Calculated properties

## Cu3ErS3 [R-3]
DFT (r2SCAN) results
volume: 17.2 Å³ per atom

## SnAg2Ba2 [C2/c]
r2SCAN+rVV10 results
volume: 30.2 Å³ per atom

## TiBa3O5 [I4/mcm]
DFT (r2SCAN) results
volume: 17.6 Å³ per atom

## ordered BeTe0.6Se0.4 [I-4m2]
r2SCAN+rVV10 results
volume: 20.2 Å³ per atom

## Co3Sb4O6F6 [R3]
r2SCAN+U+rVV10 results
volume: 14.1 Å³ per atom
expt.: Co3Sb4O6F6 (I-43m): volume 14.38 Å³/atom (293 K, diffraction)

## GaPd5As [P4/mmm]
DFT (r2SCAN) results
volume: 15.4 Å³ per atom

## lead fluorobromide (PbBrF) [P4/nmm]
DFT (r2SCAN) results
volume: 22.5 Å³ per atom
expt.: volume 22.10 Å³/atom (diffraction)

## TaTiN [P3m1]
DFT-PBEsol results
volume: 12.6 Å³ per atom

## pyrochlore In2Mn2O7
r2SCAN+U results
volume: 10.5 Å³ per atom

## ZrAuIn [F-43m]
hybrid DFT (HSE06) results
volume: 22.4 Å³ per atom

## LiPd2Ag3 [P4/mmm]
r2SCAN+rVV10 results
volume: 15.5 Å³ per atom

## AlZnSbTe [Pca21]
DFT-PBEsol results
volume: 28.5 Å³ per atom